* Mg2InC (No. 8): r2SCAN formation energy per atom -0.05 eV atom⁻¹
* Pd6SiB (No. 26): r2SCAN formation energy per atom -0.40 eV atom⁻¹
* Ag4ZnS3 (No. 1): r2SCAN+rVV10 formation energy per atom -0.26 eV atom⁻¹
* Mo2CoNiPt3 (No. 12): r2SCAN formation energy per atom -0.25 eV atom⁻¹
* Ge2SeS (Pmn21): rev-vdW-DF2 formation energy per atom -0.28 eV atom⁻¹
* Bi4Te5 (P21/m): r2SCAN+rVV10 formation energy per atom -0.24 eV atom⁻¹; vs observed: Bi4Te5 (P-3m1): formation enthalpy = -149.2 kJ/mol, or -0.1718 eV/atom (powder, 298 K, EMF of concentration cells)
* CaMn2Au4 (No. 139): r2SCAN formation energy per atom -0.53 eV atom⁻¹
* MgZr8Pb3C6 (No. 193): r2SCAN formation energy per atom -0.72 eV atom⁻¹
* ScMoO3 (No. 2): r2SCAN formation energy per atom -2.76 eV atom⁻¹
* NbFe2Rh3 (Cmmm): r2SCAN formation energy per atom -0.37 eV atom⁻¹
* Ge2S3F2 (No. 20): r2SCAN+rVV10 formation energy per atom -1.16 eV atom⁻¹
* CuIrO2 (No. 47): r2SCAN formation energy per atom -0.60 eV atom⁻¹